crystal	symmetry	case	functional	calculated smallest direct gap [eV]	observed
ordered In0.25Ga0.75Te0.25Se0.75	P3m1, No. 156	+1.2% shear strain between [1-100] and [11-20]	HSE03	0.810	-
NaBaTiBiO6	F-43m, No. 216	+1% uniaxial strain along [001]	PBEsol	0.620	-
GaAlO3	R3m, No. 160	+2% biaxial strain in the (0001) plane	PBEsol	2.391	GaAlO3 (alloy, R-3c): band gap = 6.45 eV (film, XPS energy-loss onset)
Mg2ZnO3	Pmmm	at 3 GPa	PBEsol	2.674	-
zinc-blende germanium carbide	F-43m, No. 216	+2.4% uniaxial strain along [111]	HSE06+D3(BJ)-ATM	3.921	-
AgBiCl4	C2/m, No. 12	-	HSE06	2.906	-
CdZnSe2	P3m1	-0.5% biaxial strain in the (0001) plane	mBJ	2.155	unstrained CdZnSe2 (alloy, F-43m): band gap = 2.1 eV (experimental value quoted from Adachi's 2009 compilation)
disodium oxide	Pn-3m, No. 224	-	HSE06	1.811	-